Computed values

We ran DFT-LDA on InAl2P2Bi (P3m1) (remark: doubtful) and found that its density of states within about 0.2 eV of the Fermi level is 0.438 states/eV per atom. We ran OFR2 on PdNb2S4Se2 (#12) (+0.5% [010] uniaxial strain) and found that its density of states within about 0.2 eV of the Fermi level is 0.172 states/eV per atom. We ran SCAN on NaMgAgF6 (#149) (lattice parameters set to NaMgCuF6 values) (remark: doubtful: a missing or small moment may come from starting with too little spin, or none) and found that its density of states within about 0.2 eV of the Fermi level is 1.104 states/eV per atom. We ran GGA-PBEsol on MgNi2Al (#123) (+1.5% [110] uniaxial strain) and found that its density of states within about 0.2 eV of the Fermi level is 0.538 states/eV per atom, its mean Fermi velocity is 4.944 10⁵ m/s, its energy relative to the unstrained cell is 1.109 meV/atom and its uniaxial stress, positive in tension is 2.242 GPa. When molybdenum mononitride (#194) (-0.5% [0001] uniaxial strain) is calculated with HSE, the density of states within about 0.2 eV of the Fermi level is 0.280 states/eV per atom, the energy relative to the unstrained cell is 0.597 meV/atom and the uniaxial stress, positive in tension is -3.481 GPa. We ran r²SCAN on Hf2CrMn3 (#166) (-1.5% [1-100] uniaxial strain) (remark: doubtful) and found that its density of states within about 0.2 eV of the Fermi level is 0.602 states/eV per atom, its spin polarisation near the Fermi level is 5.11 %, its largest spin moment on one atom is 2.691 μB, its energy relative to the unstrained cell is 2.382 meV/atom and its uniaxial stress, positive in tension is -3.344 GPa. We ran HSE on LaAg4In (Cmmm) and found that its density of states within about 0.2 eV of the Fermi level is 0.391 states/eV per atom, its shear modulus (Hill average) is 31.94 GPa, its Young's modulus (Hill average) is 83.69 GPa, its Poisson's ratio (Hill average) is 0.310, its longitudinal speed of sound in a polycrystal is 3.695 km/s and its transverse speed of sound in a polycrystal is 1.939 km/s. We ran HSE on MnCoNiAl (#216) and found that its density of states within about 0.2 eV of the Fermi level is 0.246 states/eV per atom, its spin polarisation near the Fermi level is 12.86 %, its shear modulus (Hill average) is 95.95 GPa, its Young's modulus (Hill average) is 232.7 GPa, its elastic constant C11 is 220.1 GPa and its elastic constant C12 is 92.51 GPa. When Hf2SeS (#74) is calculated with BEEF-vdW, the density of states within about 0.2 eV of the Fermi level is 0.438 states/eV per atom, the shear modulus (Hill average) is 47.80 GPa, the Young's modulus (Hill average) is 115.7 GPa, the Poisson's ratio (Hill average) is 0.210, the longitudinal speed of sound in a polycrystal is 3.597 km/s and the transverse speed of sound in a polycrystal is 2.179 km/s. When Sc2Ag4Cu2B (#139) (lattice parameters set to Sc2Rh4Cu2B values) is calculated with r2SCAN+SOC, the density of states within about 0.2 eV of the Fermi level is 0.628 states/eV per atom. When W2Ru (#65) is calculated with AM05, the density of states within about 0.2 eV of the Fermi level is 0.807 states/eV per atom. When Os3As2 (#164) is calculated with r²SCAN, the density of states within about 0.2 eV of the Fermi level is 0.666 states/eV per atom. We ran HSE03 on MgTi5 (#187) (at a pressure of 15 GPa) and found that its density of states within about 0.2 eV of the Fermi level is 0.569 states/eV per atom. We ran SCAN on TiIrRhPt (#47) (ε = +3% along [100], all other strain components zero) and found that its density of states within about 0.2 eV of the Fermi level is 0.426 states/eV per atom and its mean Fermi velocity is 5.385 10⁵ m/s. When YCuNiP2 (I-4m2) (on the lattice of CaCuNiP2) is calculated with rMS-RPBEl, the density of states within about 0.2 eV of the Fermi level is 0.434 states/eV per atom. We ran AM05 on TaMo7 (#123) (remark: doubtful) and found that its density of states within about 0.2 eV of the Fermi level is 0.495 states/eV per atom. When HfAuCu4 (#216) (biaxially strained by -1% in the (001) plane) is calculated with r²SCAN, the density of states within about 0.2 eV of the Fermi level is 0.493 states/eV per atom, the energy relative to the unstrained cell is 2.456 meV/atom and the mean in-plane stress, positive in tension is -2.949 GPa. We ran HSE on Zr3NbGa2N2 (#156) (lattice parameters set to Ti3NbGa2N2 values) and found that its density of states within about 0.2 eV of the Fermi level is 0.318 states/eV per atom. We ran TASK on ZrTiAu (#107) (lattice parameters set to ZrTiPd values) and found that its density of states within about 0.2 eV of the Fermi level is 0.439 states/eV per atom and its mean Fermi velocity is 4.041 10⁵ m/s. Experimentally, PtMn (P4/mmm) has an ordered moment of 4.3 μB (powder, for Mn, 295 K, neutron diffraction). When PtMn (#221) is calculated with HSE (remark: not the ground state), the density of states within about 0.2 eV of the Fermi level is 0.443 states/eV per atom, the spin polarisation near the Fermi level is -40.48 % and the largest spin moment on one atom is 4.396 μB. When SrLaNi2Sb2 (#164) is calculated with GGA-PBEsol, the density of states within about 0.2 eV of the Fermi level is 0.688 states/eV per atom, the shear modulus (Hill average) is 28.73 GPa, the Young's modulus (Hill average) is 76.25 GPa, the elastic constant C11 is 128.0 GPa, the elastic constant C12 is 86.23 GPa and the elastic constant C13 is 44.32 GPa. When Zn2CdS2Se (#156) is calculated with N12, the density of states within about 0.2 eV of the Fermi level is 0.133 states/eV per atom. We ran GGA-PBEsol on Ba2AuIn3 (#8) (at a pressure of 2 GPa) and found that its density of states within about 0.2 eV of the Fermi level is 0.735 states/eV per atom. We ran MN15-L on PtBiTe (#31) (+2.4% [001] uniaxial strain) and found that its density of states within about 0.2 eV of the Fermi level is 0.523 states/eV per atom.